HSEsol run on Pb2Lu17Ta5O42 (C2) finished: calculated electronic band gap = 3.0 eV
HSEsol run on sulvanite-type copper tantalum sulfide finished: calculated electronic band gap = 2.9 eV; vs measured: band gap = 2.83 eV (powder, optical spectroscopy)
r²SCAN run on L10 NiPt (P4/mmm), (1 0 1) face, slab: large finished: Ead of H using r²SCAN = -0.43 eV, Ead of O using r²SCAN = 0.63 eV, difference in adsorption energies (H minus O) at the r²SCAN level = -1.06 eV
r2SCAN+U run on Cs16Li16Co7O27(BO3)(O2) (P1) finished: formation energy per atom = -1.7 eV per atom